EuNi2P4 (Fddd): calculated and measured properties

Band gap. Calculations give 0.00 eV with r2SCAN+rVV10 and 0.00 eV with DFT (r2SCAN). Experiment gives 0 eV (metallic, no gap).